Calculated properties

We ran a learned potential, on a structure that the potential relaxed and DFT didn't on PdY₄S₄ in I4/m and found that its V_MLIP (MLIP-relaxed geometry, not DFT-relaxed) is 23.15 Å3/atom, its ΔEf with both energy and relaxation from an ML potential instead of DFT is -1.900 eV per atom and its ML-potential decomposition energy (negative if stable, structure relaxed by the potential and not by DFT) is 234 meV atom⁻¹.
When Pt4CdInSi in P4/mmm is calculated with a learned potential, on a structure that the potential relaxed and DFT didn't, the V_MLIP (MLIP-relaxed geometry, not DFT-relaxed) is 16.01 Å3/atom, the ΔEf with both energy and relaxation from an ML potential instead of DFT is -0.498 eV per atom and the ML-potential decomposition energy (negative if stable, structure relaxed by the potential and not by DFT) is 49 meV atom⁻¹.
When BiIn₁₃Ba₂Te₂ in Cmcm is calculated with a learned potential, on a structure that the potential relaxed and DFT didn't, the V_MLIP (MLIP-relaxed geometry, not DFT-relaxed) is 30.02 Å3/atom, the ΔEf with both energy and relaxation from an ML potential instead of DFT is -0.432 eV per atom and the ML-potential decomposition energy (negative if stable, structure relaxed by the potential and not by DFT) is 34 meV atom⁻¹.
We ran a learned potential, on a structure that the potential relaxed and DFT didn't on NbP₅O₁₅ in P1 and found that its V_MLIP (MLIP-relaxed geometry, not DFT-relaxed) is 13.42 Å3/atom, its ΔEf with both energy and relaxation from an ML potential instead of DFT is -2.359 eV per atom and its ML-potential decomposition energy (negative if stable, structure relaxed by the potential and not by DFT) is 60 meV atom⁻¹.
When Pd₂Sr₃P₃ in R-3m is calculated with a learned potential, on a structure that the potential relaxed and DFT didn't, the V_MLIP (MLIP-relaxed geometry, not DFT-relaxed) is 23.38 Å3/atom, the ΔEf with both energy and relaxation from an ML potential instead of DFT is -0.989 eV per atom and the ML-potential decomposition energy (negative if stable, structure relaxed by the potential and not by DFT) is 108 meV atom⁻¹.
When boron trioxide (B₂O₃) in P3₂ is calculated with a learned potential, on a structure that the potential relaxed and DFT didn't, the V_MLIP (MLIP-relaxed geometry, not DFT-relaxed) is 12.41 Å3/atom, the ΔEf with both energy and relaxation from an ML potential instead of DFT is -2.647 eV per atom and the ML-potential decomposition energy (negative if stable, structure relaxed by the potential and not by DFT) is 40 meV atom⁻¹. Experimentally, B2O3 (P3121) has a volume of 9.05 Å³/atom (diffraction). Experimentally, B2O3 (phase not stated) has a formation enthalpy of -1272.8 kJ/mol (298 K, crystalline).
We ran a learned potential, on a structure that the potential relaxed and DFT didn't on ZnAg₄TeO₆ in P312 and found that its V_MLIP (MLIP-relaxed geometry, not DFT-relaxed) is 13.97 Å3/atom, its ΔEf with both energy and relaxation from an ML potential instead of DFT is -0.728 eV per atom and its ML-potential decomposition energy (negative if stable, structure relaxed by the potential and not by DFT) is 58 meV atom⁻¹.
When TiPb₂TeO₆ in I4mm is calculated with a learned potential, on a structure that the potential relaxed and DFT didn't, the V_MLIP (MLIP-relaxed geometry, not DFT-relaxed) is 14.67 Å3/atom, the ΔEf with both energy and relaxation from an ML potential instead of DFT is -1.712 eV per atom and the ML-potential decomposition energy (negative if stable, structure relaxed by the potential and not by DFT) is 125 meV atom⁻¹.
When SnMg₃N in Pnma is calculated with a learned potential, on a structure that the potential relaxed and DFT didn't, the V_MLIP (MLIP-relaxed geometry, not DFT-relaxed) is 17.53 Å3/atom, the ΔEf with both energy and relaxation from an ML potential instead of DFT is -0.528 eV per atom and the ML-potential decomposition energy (negative if stable, structure relaxed by the potential and not by DFT) is 48 meV atom⁻¹.
When InAuNa₂ in F-43m is calculated with a learned potential, on a structure that the potential relaxed and DFT didn't, the V_MLIP (MLIP-relaxed geometry, not DFT-relaxed) is 20.96 Å3/atom, the ΔEf with both energy and relaxation from an ML potential instead of DFT is -0.189 eV per atom and the ML-potential decomposition energy (negative if stable, structure relaxed by the potential and not by DFT) is 47 meV atom⁻¹.
When Nb2GeB2 in Cmmm is calculated with a learned potential, on a structure that the potential relaxed and DFT didn't, the V_MLIP (MLIP-relaxed geometry, not DFT-relaxed) is 11.97 Å3/atom, the ΔEf with both energy and relaxation from an ML potential instead of DFT is -0.463 eV per atom and the ML-potential decomposition energy (negative if stable, structure relaxed by the potential and not by DFT) is 241 meV atom⁻¹.
We ran a learned potential, on a structure that the potential relaxed and DFT didn't on Pd₂Zr in I4/mmm and found that its V_MLIP (MLIP-relaxed geometry, not DFT-relaxed) is 16.74 Å3/atom, its ΔEf with both energy and relaxation from an ML potential instead of DFT is -0.822 eV per atom and its ML-potential decomposition energy (negative if stable, structure relaxed by the potential and not by DFT) is 7 meV atom⁻¹.
We ran a learned potential, on a structure that the potential relaxed and DFT didn't on Bi₈BaTe in R3m and found that its V_MLIP (MLIP-relaxed geometry, not DFT-relaxed) is 36.71 Å3/atom, its ΔEf with both energy and relaxation from an ML potential instead of DFT is -0.256 eV per atom and its ML-potential decomposition energy (negative if stable, structure relaxed by the potential and not by DFT) is 163 meV atom⁻¹.
When KTl5 in F-43m is calculated with a learned potential, on a structure that the potential relaxed and DFT didn't, the V_MLIP (MLIP-relaxed geometry, not DFT-relaxed) is 30.37 Å3/atom, the ΔEf with both energy and relaxation from an ML potential instead of DFT is -0.024 eV per atom and the ML-potential decomposition energy (negative if stable, structure relaxed by the potential and not by DFT) is 53 meV atom⁻¹.
We ran a learned potential, on a structure that the potential relaxed and DFT didn't on BeNiYN in P4/nmm and found that its V_MLIP (MLIP-relaxed geometry, not DFT-relaxed) is 12.19 Å3/atom, its ΔEf with both energy and relaxation from an ML potential instead of DFT is -1.073 eV per atom and its ML-potential decomposition energy (negative if stable, structure relaxed by the potential and not by DFT) is 125 meV atom⁻¹.
When Ru₃MoHf₂ in P-3m1 is calculated with a learned potential, on a structure that the potential relaxed and DFT didn't, the V_MLIP (MLIP-relaxed geometry, not DFT-relaxed) is 16.03 Å3/atom, the ΔEf with both energy and relaxation from an ML potential instead of DFT is -0.384 eV per atom and the ML-potential decomposition energy (negative if stable, structure relaxed by the potential and not by DFT) is 176 meV atom⁻¹.
We ran a learned potential, on a structure that the potential relaxed and DFT didn't on BeNb₂Zr₃Si₃ in P6₃/mcm and found that its V_MLIP (MLIP-relaxed geometry, not DFT-relaxed) is 16.36 Å3/atom, its ΔEf with both energy and relaxation from an ML potential instead of DFT is -0.714 eV per atom and its ML-potential decomposition energy (negative if stable, structure relaxed by the potential and not by DFT) is 69 meV atom⁻¹.
When Zn₂Nb₂Li in I4/mmm is calculated with a learned potential, on a structure that the potential relaxed and DFT didn't, the V_MLIP (MLIP-relaxed geometry, not DFT-relaxed) is 16.71 Å3/atom, the ΔEf with both energy and relaxation from an ML potential instead of DFT is 0.078 eV per atom and the ML-potential decomposition energy (negative if stable, structure relaxed by the potential and not by DFT) is 207 meV atom⁻¹.
We ran a learned potential, on a structure that the potential relaxed and DFT didn't on tin(II) fluoride (SnF₂) in Cmc2₁ and found that its V_MLIP (MLIP-relaxed geometry, not DFT-relaxed) is 18.50 Å3/atom, its ΔEf with both energy and relaxation from an ML potential instead of DFT is -2.299 eV per atom and its ML-potential decomposition energy (negative if stable, structure relaxed by the potential and not by DFT) is 68 meV atom⁻¹. In the lab, SnF2 (P212121) shows a volume of 18.11 Å³/atom (diffraction). In the lab, SnF2 (monoclinic, C2/c) shows a formation enthalpy of -649 kJ/mol.
When Be₃Li₂Si in P6₃/mmc is calculated with a learned potential, on a structure that the potential relaxed and DFT didn't, the V_MLIP (MLIP-relaxed geometry, not DFT-relaxed) is 10.98 Å3/atom, the ΔEf with both energy and relaxation from an ML potential instead of DFT is -0.046 eV per atom and the ML-potential decomposition energy (negative if stable, structure relaxed by the potential and not by DFT) is 101 meV atom⁻¹.
We ran a learned potential, on a structure that the potential relaxed and DFT didn't on YPd2Be5 in R-3m and found that its V_MLIP (MLIP-relaxed geometry, not DFT-relaxed) is 11.91 Å3/atom, its ΔEf with both energy and relaxation from an ML potential instead of DFT is -0.389 eV per atom and its ML-potential decomposition energy (negative if stable, structure relaxed by the potential and not by DFT) is 92 meV atom⁻¹.
We ran a learned potential, on a structure that the potential relaxed and DFT didn't on Ti₅Sr₄P₂O₉ in P4/mmm and found that its V_MLIP (MLIP-relaxed geometry, not DFT-relaxed) is 13.44 Å3/atom, its ΔEf with both energy and relaxation from an ML potential instead of DFT is -2.887 eV per atom and its ML-potential decomposition energy (negative if stable, structure relaxed by the potential and not by DFT) is 31 meV atom⁻¹.
We ran a learned potential, on a structure that the potential relaxed and DFT didn't on NbBe2B2 in P-3m1 and found that its V_MLIP (MLIP-relaxed geometry, not DFT-relaxed) is 9.66 Å3/atom, its ΔEf with both energy and relaxation from an ML potential instead of DFT is -0.198 eV per atom and its ML-potential decomposition energy (negative if stable, structure relaxed by the potential and not by DFT) is 274 meV atom⁻¹.
When Zr2SeS2 in Cc is calculated with a learned potential, on a structure that the potential relaxed and DFT didn't, the V_MLIP (MLIP-relaxed geometry, not DFT-relaxed) is 20.42 Å3/atom, the ΔEf with both energy and relaxation from an ML potential instead of DFT is -1.724 eV per atom and the ML-potential decomposition energy (negative if stable, structure relaxed by the potential and not by DFT) is 33 meV atom⁻¹.